Computed values

With PBEsol, we obtain for ordered Mg0.25Cd0.5Hg0.25Se (I-42m) a theoretical lowest direct bandgap of 0.605 eV.
Calculations on Mo2SSe2Te (Pm) (-2% biaxial strain in the (001) plane) with r²SCAN+D3(BJ) (remark: without LO-TO splitting) yield a highest-frequency Γ mode without LO–TO splitting of 412 cm-1.
With r2SCAN, we obtain for Ba2Sb (I4/mmm) (-1.5% uniaxial strain along [110]) a mean lateral strain ε_lat of 0.241 %.
With PET-OMAD-S+D3(BJ) (machine-learned potential), we obtain for the potassium scandium sulfide KScS2 (P-3m1) an enthalpy of formation of -1.93 eV/atom.
With LAK, we obtain for BeSnPAs (Cc) a hole eff. mass (directional harmonic avg.) of 0.235 mₑ.
With LDA, we obtain for InAl4P3Se3 (Pmm2) an electron band mass of 0.37 mₑ.
With LDA, we obtain for ordered Mg0.5Cd0.5GeP2 (I-4) an enthalpy of formation of -0.21 eV/atom.
Experimentally, CuTi2Sb3 (P-4m2) has a volume of 22.18 Å³/atom (diffraction). With PBEsol, we obtain for CuTi2Sb3 (P-4m2) a volume per atom of 19.1 Å3/atom.
Calculations on intermetallic WTi5 (C2/m) with PET-OMat-S (machine-learned potential) yield a min. optical phonon freq. at Γ (imag. as negative) of 51.76 cm-1.
Calculations on the sodium lithium arsenide Na2LiAs9 (C2/m) with r2SCAN yield a volume per atom of 23.0 Å3/atom.
With TASK, we obtain for SrBaCsO6I (R3) an electron band mass of 1.25 mₑ.
Calculations on VWGe (P-62m) with rev-vdW-DF2 (remark: doubtful: it includes the strain energy of another functional's geometry) yield an enthalpy of formation of 0.00 eV/atom.
With HSE06+D3, we obtain for carbon dioxide (CO2) (P4_2/mnm) (at 4 gigapascals) a theoretical energy band gap of 8.51 eV.
With r2SCAN, we obtain for the tantalum titanium molybdenum phosphide TaTiMo2P4 (Pmm2) a volume per atom of 14.9 Å3/atom.
Calculations on the mercury aluminum telluride HgAl2Te4 (I-4) with PET-OMAD-S (machine-learned potential) yield a bulk modulus K of 29 GPa.
Calculations on Pt2ZrS5Se (P3m1) with vdW-DF3-opt2 yield a DOS near E_F (about ±0.2 eV) of 0.131 states/eV per atom.